crystal & symmetry & system & measured & theory & computed electronic band gap [eV] \\
\hline
YBaTeSeH & Pmmm & - & - & DD-PBE0 & 1.91 \\
Ag3ICl2Br6 & C2/m & - & - & TASK & 0.75 \\
Ba2CaWO6 & C2/m & (010) surface, 8.8 Å film & bulk Ba2CaWO6 (I4/m): optical gap 3.6 eV (at room temperature, from the onset of optical absorption) & SG4 & 2.50 \\
In2AlCu3Ag6 & C2/m & - & - & hybrid DFT (HSE06) & 0.00 \\